Simulation summary

We ran PW91 on orthorhombic Cu$_{3}$TaAs$_{2}$I$_{2}$ (Cmm2, #35) (+1.5% (010) biaxial strain) and found that its V/N is 26.1 Å3/atom.

When trigonal Ga$_{3}$As$_{2}$Sb (P3m1, #156) is calculated with GGA-PBEsol, the V/N is 24.6 Å3/atom.

When tetragonal Hf$_{2}$ZrTiO$_{8}$ (P-42m, #111) (+0.75% axial strain in the [100] direction) is calculated with GGA-PBEsol, the V/N is 10.6 Å3/atom.

We ran RPBE on orthorhombic Sc$_{2}$InN$_{3}$ (Immm, #71) (+1.2% (001) biaxial strain) and found that its V/N is 12.6 Å3/atom.

Experimentally, Cs2AgInCl6 (Fm-3m) has a volume of 28.68 Å³/atom (213 K, diffraction). When cesium silver indium chloride double perovskite is calculated with PET-OMAD-S (machine-learned potential), the V/N is 28.0 Å3/atom.

When AlB2-type NbB2 (P6/mmm) is calculated with r²SCAN, the V/N is 9.3 Å3/atom.

When trigonal GaAl$_{2}$N$_{3}$ (P3m1, #156) (-3% (0001) biaxial strain) is calculated with PET-MAD-S 1.6+D3(BJ) (machine-learned potential), the V/N is 10.2 Å3/atom.

We ran r²SCAN on tetragonal RbNaCuBr$_{4}$ (I-4m2, #119) and found that its V/N is 36.5 Å3/atom.